formula	symmetry	system	theory	remark	result	expt.
FeOF	P-6m2	-	r2SCAN+U	-	formation energy -2.02 eV per atom	-
Lu<sub>2</sub>MoFe<sub>3</sub>	R-3m, no. 166	-	r2SCAN	-	formation energy 0.00 eV per atom	-
AgGaO<sub>2</sub>	I-42d, no. 122	-	r2SCAN	-	density 6.43 g/cm³; energy above competing phases 88 meV/atom; cohesive energy 4.18 eV/atom	-
TaV<sub>4</sub>N<sub>5</sub>	P-6m2, no. 187	-	r2SCAN	-	bulk modulus 351 GPa	-
Zn3Ge3N4	P1	-	r2SCAN	-	formation energy -0.21 eV per atom	-
BiNi<sub>2</sub>ScO<sub>6</sub>	R3, no. 146	-	r2SCAN+U	-	largest atomic moment 1.70 μB; lead of parallel spins over the best other order -2 meV per magnetic atom	-
Fe2Co4AlGe	R-3m	(01-18) surface	r2SCAN	-	surface energy 2.34 J/m²	-
Mg<sub>2</sub>VSe<sub>4</sub>F	Pm, no. 6	-	r2SCAN+rVV10	the magnetic order is undecided	net magnetic moment 0.22 μB per atom	-
HfTa2	I4/mmm	-	r2SCAN	-	density 15.37 g/cm³; cohesive energy 7.33 eV/atom; states at Fermi level 1.217 per eV per atom	-
Cu<sub>2</sub>CrV<sub>3</sub>S<sub>8</sub>	R-3m, no. 166	-	r2SCAN+rVV10	-	density 4.14 g/cm³; energy above competing phases 0 meV/atom; cohesive energy 4.66 eV/atom; states at Fermi level 0.33 per eV per atom	-
MnAl<sub>5</sub> (0001) surface	P-62m, no. 189	-	r2SCAN	-	surface energy 1.04 J/m²	-
LiNi<sub>5</sub>CoO<sub>8</sub>	Immm, no. 71	-	r2SCAN+U	-	density 5.87 g/cm³; energy above competing phases 54 meV/atom; states at Fermi level 0.17 per eV per atom	-
Zr2Zn2Sn	P-62m	-	r2SCAN	-	net magnetic moment 0.00 μB per atom	-
Sc<sub>2</sub>RhIr<sub>4</sub>AlB<sub>2</sub>	P4/mbm, no. 127	-	the RPA on formation and cohesion (on r2SCAN's orbitals)	-	formation energy by the RPA -0.96 eV per atom; cohesive energy by the RPA 6.66 eV per atom	-
Ca2ScAsS2	I4/mmm	-	r2SCAN+rVV10	-	formation energy -2.18 eV per atom	-
NaMgSb	F-43m, no. 216	-	r2SCAN	-	volume 27.8 Å³ per atom	NaMgSb (P4/nmm): volume 27.57 Å³/atom (diffraction)
HfCO<sub>4</sub>	P2<sub>1</sub>, no. 4	-	r2SCAN+rVV10	-	net magnetic moment 0.00 μB per atom	-
Mn2Co4GeAs	P4/mmm	(001) surface	r2SCAN	-	surface energy 1.88 J/m²	-
CoNiGaAs	Pmn2<sub>1</sub>, no. 31	-	r2SCAN	-	shear modulus 73 GPa; Young's modulus 188 GPa	-
Tl<sub>2</sub>O<sub>3</sub>	R-3, no. 148	-	r2SCAN	-	density 10.11 g/cm³; energy above competing phases 35 meV/atom; cohesive energy 3.26 eV/atom	Tl2O3 (Ia-3): density 10.2 g/cm³, cohesive energy 3.12 eV per atom (heats of formation)
Y<sub>2</sub>CuHfO<sub>6</sub>	P2<sub>1</sub>/c, no. 14	-	r2SCAN	-	formation energy -3.23 eV per atom	-
Ba(O<sub>2</sub>)<sub>3</sub>	C2/c, no. 15	-	r2SCAN	-	net magnetic moment 0.57 μB per atom	-
Lu2VMnC3	Cm	(20-1) surface	r2SCAN	-	surface energy 2.22 J/m²	-
Sc2TcO5	P-1	-	r2SCAN	-	formation energy -2.91 eV per atom	-